First-principles data

Pt2Mo-type MoNi<sub>2</sub> was studied in DFT-HSE06 (remark: without LO-TO splitting), where its top zone-centre optical mode equals 264 cm^-1.
Within DFT-r2SCAN, FrCdICl<sub>2</sub> (space group P4/mmm) is found to have a hole eff. mass (directional harmonic avg.) of 0.746 m0.
Within r2SCAN+SOC, Sb2AlNAs2 (space group P3m1) is found to have a D(E) averaged from about 0.2 eV below to about 0.2 eV above E<sub>F</sub> of 0.362 states/eV per atom.
Mg<sub>4</sub>HfGe<sub>3</sub>O<sub>12</sub> (space group P-1) was studied in DFT-HSE06, where its computed E<sub>g</sub>^dir equals 5.063 eV.
Within TPSS, TaNbTi<sub>2</sub>C<sub>2</sub> (space group P3m1) is found to have a D(E) averaged from about 0.2 eV below to about 0.2 eV above E<sub>F</sub> of 0.944 states/eV per atom.
PbLaKSeTe2 (space group Cmcm) (on the lattice of PbLaAgSeTe2) was studied in DFT-r2SCAN, where its nearest-neighbor distance averaged over all atoms equals 3.012 Å and its avg. NN distance at the K site (4 neighbors) equals 2.996 Å.
CaLi<sub>2</sub>S<sub>2</sub> (space group P-3m1) was studied in r2SCAN+D3(BJ), where its ΔH<sub>f</sub> equals -1.98 eV per atom.
Ca4S3Se (space group P4/mmm) was studied in r2SCAN0, where its computed E<sub>g</sub>^dir equals 4.208 eV.
Within MACE-MPA-0 (machine-learned potential), C<sub>3</sub>Si<sub>7</sub> (space group R3m) (remark: without LO-TO splitting) is found to have a top zone-centre optical mode of 664 cm^-1.
Within DFT-HSE06, Cd<sub>3</sub>Zn<sub>2</sub>SeS<sub>3</sub>Te (space group Cm) is found to have a largest normal-mode wavenumber at the simulation cell's Brillouin-zone center of 310.7 cm^-1 and a mixing enthalpy with respect to Imm2 Cd<sub>3</sub>Zn<sub>2</sub>Se<sub>4</sub>Te and Imm2 Cd<sub>3</sub>Zn<sub>2</sub>S<sub>4</sub>Te of 0.549 meV atom⁻¹.
CsNa<sub>2</sub>As (space group Fm-3m) was studied in DFT-PBEsol (remark: doubtful), where its static relative permittivity equals 34.5.
layered hexagonal MgMoN<sub>2</sub> (uniaxially strained by -2% along [0001]) was studied in TM, where its cell volume per atom equals 9.5 Å3/atom. Experiment gives unstrained MgMoN2 (P63/mmc) a volume of 9.68 Å³/atom (298 K, diffraction).
Fr<sub>2</sub>Tl<sub>2</sub>I<sub>3</sub>Br (space group Pm) was studied in mTASK, where its computed E<sub>g</sub>^dir equals 5.498 eV.
Cs<sub>4</sub>AuHCl<sub>2</sub> (space group P2/m) (ε = +1.5% along [010], all other strain components zero) was studied in DFT-r2SCAN (remark: without LO-TO splitting), where its top zone-centre optical mode equals 402 cm^-1.
β-SrCN2 (space group R-3m) was studied in DFT-HSE06, where its computed E<sub>g</sub>^dir equals 5.398 eV.
Within PET-MAD-S 1.6 (machine-learned potential), Cd<sub>2</sub>Zn<sub>3</sub>STe<sub>4</sub> (space group R3m) (remark: without LO-TO splitting) is found to have a top zone-centre optical mode of 304 cm^-1.
Within r2SCAN+SOC, SrPtAuIn (space group R3m) is found to have a cell volume per atom of 24.6 Å3/atom.
LaPdP (space group P6<sub>3</sub>/mmc) was studied in WC, where its D(E) averaged from about 0.2 eV below to about 0.2 eV above E<sub>F</sub> equals 0.334 states/eV per atom.
Within HSE03+SOC, CoCuSn2 (space group P-3m1) is found to have a cell volume per atom of 17.6 Å3/atom.
Within MS-B86bl, AgInGeS4 (space group I-4) is found to have a ΔH<sub>f</sub> of -0.34 eV per atom.
Within DFT-HSE06, NbV<sub>2</sub>C<sub>2</sub> (space group R-3m) is found to have a ΔH<sub>f</sub> of -0.65 eV per atom.
Ta<sub>2</sub>Ti<sub>3</sub>CN<sub>4</sub> (space group P3m1) was studied in DFT-r2SCAN, where its density equals 9.182 g/cm^3, its nearest-neighbor distance averaged over all atoms equals 2.170 Å, its unit-cell edge length a equals 2.938 Å, its c lattice constant equals 13.88 Å and its avg. NN distance at the Ti site (6 neighbors) equals 2.182 Å.
Within DFT-HSE06, HfCu6Ga (space group P4/mmm) (on the lattice of HfRh6Ga) is found to have a D(E) averaged from about 0.2 eV below to about 0.2 eV above E<sub>F</sub> of 0.395 states/eV per atom.
ZnPd2Al4 (space group Cmmm) was studied in DFT-r2SCAN, where its D(E) averaged from about 0.2 eV below to about 0.2 eV above E<sub>F</sub> equals 0.197 states/eV per atom.
AgPt5 (space group C2/m) was studied in MS-B86bl (remark: doubtful: it includes the strain energy of another functional's geometry), where its ΔH<sub>f</sub> equals 0.02 eV per atom.
HfZrCr<sub>2</sub>Mo<sub>2</sub> (space group Imm2) was studied in AM05, where its cell volume per atom equals 16.0 Å3/atom.
Within DFT-r2SCAN, Nb<sub>2</sub>Ni (space group I4/mcm) (under biaxial strain of +2.4% in the (100) plane) is found to have a lowest zone-center optical phonon frequency (negative if imaginary) of 104.3 cm^-1.
FeIn3 (space group P42/mnm) (on the lattice of RuIn3) was studied in DFT (LDA), where its D(E) averaged from about 0.4 eV below to about 0.4 eV above E<sub>F</sub> equals 0.656 states/eV per atom, its spin polarization ratio near the Fermi energy equals -13.67 % and its largest local magnetic moment (spin contribution) equals 1.791 μB.
Within DFT-r2SCAN, Mg<sub>2</sub>PbZnSe<sub>4</sub> (space group I-42m) is found to have a ΔH<sub>f</sub> of -1.02 eV per atom.
Sr<sub>2</sub>GeO<sub>4</sub> (space group I4/mmm) was studied in HSE06+BSE, where its refractive index n at 589 nm with electron-hole interaction equals 2.042.
Within DFT-r2SCAN, SrZnC<sub>2</sub>O<sub>6</sub> (space group R-3) (under biaxial strain of +1.5% in the (10-10) plane) is found to have a lowest zone-center optical phonon frequency (negative if imaginary) of 85.43 cm^-1, a relative permittivity ε<sub>r</sub> (electronic contribution, averaged over directions) of 2.828 and a n<sub>avg</sub> (long-wavelength limit, mean over directions) of 1.681.
AlS (space group P6<sub>3</sub>/mmc) (at 1.5 gigapascals) was studied in PET-OMAD-S+D3(BJ) (machine-learned potential), where its lowest zone-center optical phonon frequency (negative if imaginary) equals 48.07 cm^-1.